DFT results

We ran MACE-MPA-0 (machine-learned potential) on alpha-germanium telluride (#160) (+1.6% (0001) biaxial strain) and found that its volume is 29.0 Å³ per atom. Experiment gives unstrained GeTe (Fm-3m) a volume of 27.16 Å³/atom (diffraction).
When rock salt silver chloride (#225) is calculated with PBE+D4, the volume is 21.3 Å³ per atom. When AgCl (Fm-3m) is measured, the volume is 21.33 Å³/atom (diffraction).